{"compound": "KScTi2O6", "space_group": "Amm2", "method": "DFT (LDA)", "hole conductivity effective mass (directional harmonic mean) [m_e]": 1.661}
{"compound": "ordered Sc0.5Al0.5N", "space_group": "P3m1", "system": "in the GaAlN2 lattice", "method": "DFT (PBEsol)", "remark": "without LO-TO splitting", "highest phonon wavenumber at q = 0 (without LO–TO splitting) [1/cm]": 853}
{"compound": "LiBiSe2", "space_group": "R-3m", "method": "DFT (PBE)", "atomic volume [Å³ per atom]": 24.6}
{"compound": "Cd3Se3O10", "space_group": "P21", "method": "HSE06@PBE", "calculated band gap [eV]": 4.89, "measured": "band gap = 4.39 eV (298 K, UV-vis diffuse reflectance)"}